First-principles data

Q: What does r²SCAN give for Sr2Au6Zn3 (space group R-3c, no. 167)?
A: The rigidity modulus is 24.6 GPa, the Young's modulus is 67.3 GPa, the Poisson's ratio σ is 0.37, the theoretical density is 11.4 g/cm^3, the B is 86.3 GPa and the Ranganathan–Ostoja-Starzewski anisotropy index is 0.52.

Q: What does r2SCAN+rVV10 give for Hg2CdTe2Se (space group Cmc2_1, no. 36)?
A: The rigidity modulus is 12.8 GPa, the Young's modulus is 35.2 GPa, the Poisson's ratio σ is 0.37, the theoretical density is 7.20 g/cm^3, the B is 45.6 GPa and the Ranganathan–Ostoja-Starzewski anisotropy index is 0.35.

Task: estimate the r²SCAN result for Sc4CuZnGa2 (space group R-3m, no. 166).
Answer: rigidity modulus 52.7 GPa, Young's modulus 132 GPa, Poisson's ratio σ 0.25, theoretical density 5.12 g/cm^3, B 88.3 GPa and Ranganathan–Ostoja-Starzewski anisotropy index 0.99

Task: estimate the r²SCAN result for YRuAl (space group Pnma, no. 62).
Answer: rigidity modulus 37.2 GPa, Young's modulus 101 GPa, Poisson's ratio σ 0.35, theoretical density 6.35 g/cm^3, B 115 GPa and Ranganathan–Ostoja-Starzewski anisotropy index 0.39

Task: estimate the r²SCAN result for Ru3Al2Si (space group Cmmm, no. 65).
Answer: rigidity modulus 132 GPa, Young's modulus 335 GPa, Poisson's ratio σ 0.27, theoretical density 8.28 g/cm^3, B 242 GPa and Ranganathan–Ostoja-Starzewski anisotropy index 0.01

Task: estimate the r²SCAN result for MoN2 (space group P-6m2, no. 187).
Answer: rigidity modulus 218 GPa, Young's modulus 541 GPa, Poisson's ratio σ 0.24, theoretical density 7.26 g/cm^3, B 337 GPa and Ranganathan–Ostoja-Starzewski anisotropy index 0.37
In experiments on MoN2 (3-layer polytype, R3m), the bulk modulus is 77 GPa (powder, 300 K, synchrotron XRD in diamond-anvil cell).

Q: What does r²SCAN give for Cu2ZnSnSe3S (space group P1)?
A: The rigidity modulus is 28.2 GPa, the Young's modulus is 74.1 GPa, the Poisson's ratio σ is 0.32, the theoretical density is 5.42 g/cm^3, the B is 67.0 GPa and the Ranganathan–Ostoja-Starzewski anisotropy index is 0.88.

Q: What does r²SCAN give for Sc2AuGa (space group P4/mmm)?
A: The rigidity modulus is 39.5 GPa, the Young's modulus is 104 GPa, the Poisson's ratio σ is 0.32, the theoretical density is 7.74 g/cm^3, the B is 97.3 GPa and the Ranganathan–Ostoja-Starzewski anisotropy index is 1.4.

Q: What does r2SCAN+rVV10 give for Sr2Bi2Se5 (space group P-3m1)?
A: The rigidity modulus is 23.2 GPa, the Young's modulus is 57.7 GPa, the Poisson's ratio σ is 0.25, the theoretical density is 6.15 g/cm^3, the B is 36.5 GPa and the Ranganathan–Ostoja-Starzewski anisotropy index is 1.3.

Task: estimate the r²SCAN result for WPd4Ag (space group Pmmm, no. 47).
Answer: rigidity modulus 74.5 GPa, Young's modulus 198 GPa, Poisson's ratio σ 0.33, theoretical density 13 g/cm^3, B 190 GPa and Ranganathan–Ostoja-Starzewski anisotropy index 0.88

Q: What does r²SCAN give for CdS2O7 (space group P21/c)?
A: The rigidity modulus is 14.9 GPa, the Young's modulus is 36.0 GPa, the Poisson's ratio σ is 0.21, the theoretical density is 3.42 g/cm^3, the B is 19.8 GPa and the Ranganathan–Ostoja-Starzewski anisotropy index is 0.98.

Task: estimate the r²SCAN result for In2WO6 (space group P2_12_12_1, no. 19).
Answer: rigidity modulus 58.2 GPa, Young's modulus 156 GPa, Poisson's ratio σ 0.34, theoretical density 7.62 g/cm^3, B 164 GPa and Ranganathan–Ostoja-Starzewski anisotropy index 0.16